DFT results

PdNi3 (Fm-3m) by SevenNet-0 (machine-learned potential) => V/N 12.1 Å^3/atom
TiHf3O8 (Pm-3m) by PBE => hole conductivity effective mass (directional harmonic mean) 0.670 m0
GaSe, sheet, +1.6% biaxial strain in its plane by HSE06@PBE => computed lowest direct band-gap energy E_dir 2.651 eV
Si2TaGeO8 (Pmm2) by PBE => D(E) averaged from about 0.4 eV below to about 0.4 eV above EF 0.165 states/eV per atom
Ni2IrCoSi8 (R-3m), -2% [0001] uniaxial strain by PET-OMAD-S (machine-learned potential) => V/N 13.3 Å^3/atom
SnPtCdLi (F-43m) by LDA => formation energy -0.52 eV/atom
LiAgGa2 (P2/m) by MACE-MPA-0 (machine-learned potential) => compression modulus 49 GPa
Cd3Zn3STe5 (Cm), -1.5% biaxial strain in the (001) plane, other dimensions held by PBEsol => CBM effective mass 0.09 m0
NaCl-type CaTe by LDA => computed band gap Eg 1.34 eV [experimental value: optical gap = 4.1 eV]
L10 PdNi (P4/mmm), strained +1.2% in shear between [100] and [001] by PBE => D(E) averaged from about 0.2 eV below to about 0.2 eV above EF 1.670 states/eV per atom, average band velocity magnitude at EF 2.713 10⁵ m/s, near-EF spin polarization -77.00 %, maximum spin magnetic moment on a single atom 0.774 μB, E_strain 0.632 meV/atom, shearing stress 1.263 GPa
monoclinic HfO2, under biaxial strain of -1% in the (001) plane by PBE => V/N 11.7 Å^3/atom [experimental value: unstrained HfO2 (P21/c): volume = 11.53 Å³/atom (diffraction)]
Mo3Ag (R-3m) by PET-OMat-S (machine-learned potential) => elastic stiffness constant C11 249.9 GPa, elastic stiffness constant C12 185.7 GPa, elastic stiffness constant C13 159.5 GPa, elastic stiffness constant C33 277.1 GPa, elastic stiffness constant C44 5.27 GPa, ω_max(Γ) of the simulation cell 202.7 cm⁻¹
SbTaP2I2 (P-6m2), at p = 1.5 GPa by PBEsol => D(E) averaged from about 0.2 eV below to about 0.2 eV above EF 0.412 states/eV per atom
Ga3PAs2 (P3m1), keeping the In3PAs2 lattice by PBE => mean nearest-neighbor separation 2.617 angstrom, ⟨d⟩ from the Ga site to its 4 NNs 2.647 angstrom
Cu2TlTe2 (I4/mmm), -0.5% biaxial strain in the (001) plane by PBE => a-axis lattice constant 4.011 angstrom, lattice parameter c 15.76 angstrom, mass per unit volume 7.684 g/cc, mean nearest-neighbor separation 2.832 angstrom, shortest Te nearest-neighbour distance 2.639 angstrom, longest Te–X distance (X = first-shell neighbor) 2.639 angstrom [experimental value: unstrained Cu2TlTe2 (I4/mmm): c = 15.21 Å (single crystal, single-crystal X-ray diffraction)]
In5NP2As2 (R3m) by GFN1-xTB (tight binding) => V/N 25.0 Å^3/atom
wurtzite GaAs by r²SCAN => V/N 22.8 Å^3/atom [experimental value: GaAs (F-43m): volume = 22.59 Å³/atom (diffraction)]
PtTiSTe3, 2D slab, both in-plane lattice constants changed by +0.75% by PBEsol => mean nearest-neighbor separation 2.533 angstrom, thickness between the outermost atoms 3.412 angstrom, shortest S nearest-neighbour distance 2.364 angstrom, longest S–X distance (X = first-shell neighbor) 2.483 angstrom
Fe3Mn3HfGe6 (P2) by PET-OMat-S (machine-learned potential) => softest optical mode frequency at q = 0 (negative if unstable) 73.87 cm⁻¹
MnCo3Na3O8 (R-3m) by PBE+U => computed E_CBM − E_VBM over the mesh k-points only (may exceed the true Eg, taken as 0 if below 0.1 eV) 1.84 eV
MoO3, 2D slab by PBE => valence band maximum below the vacuum level 8.19 eV
Ru2PbBaO6 (Imm2) by LAK (remark: doubtful: it includes the strain energy of another functional's geometry) => formation energy -1.71 eV/atom
KSbS2 (C2/c), strained +1.12% in shear between [001] and [010] by r²SCAN => hole conductivity effective mass (directional harmonic mean) 0.893 m0, E_strain 0.064 meV/atom, shearing stress 0.061 GPa
AgIrW2 (Pmm2) by PBE => D(E) averaged from about 0.2 eV below to about 0.2 eV above EF 0.681 states/eV per atom, average band velocity magnitude at EF 3.876 10⁵ m/s, shear modulus (VRH average) 117.8 GPa, aggregate Young's modulus Y (VRH) 307.9 GPa, direction-averaged Drude plasma frequency 4.636 eV, ρ0λ averaged over transport directions 10.34 10⁻¹⁶ Ω m²
ZrNb3N4 (R-3m) by PBE => computed band gap Eg 0.00 eV
Co12TaTi3 (R-3m), under biaxial strain of +1.2% in the (0001) plane by LDA => V/N 10.9 Å^3/atom
CuBSi (P63/mmc) by LDA => V/N 11.4 Å^3/atom
NbRb3O8 (I-42m) by PBEsol => V/N 16.5 Å^3/atom
SnSiC2 (P3m1), -3% [0001] uniaxial strain by GW (G0W0@PBEsol) => computed lowest direct band-gap energy E_dir 2.823 eV
K3RbCr2O8 (P-3m1) by PBE+U (remark: doubtful) => hole conductivity effective mass (directional harmonic mean) 4.739 m0
MoWSi4 (P2), under biaxial strain of -1.5% in the (001) plane by HSE06 => computed lowest direct band-gap energy E_dir 1.131 eV
Al3As2P (P3m1) by PET-MAD-S 1.6+D3(BJ) (machine-learned potential) => elastic stiffness constant C44 37.08 GPa, Poisson's ratio (Hill) 0.259, HV (empirical estimate) 6.384 GPa, isotropic aggregate VP 6.248 km s⁻¹, transverse sound velocity vt of the polycrystalline aggregate 3.565 km s⁻¹, Debye temperature derived from elastic moduli 422.4 K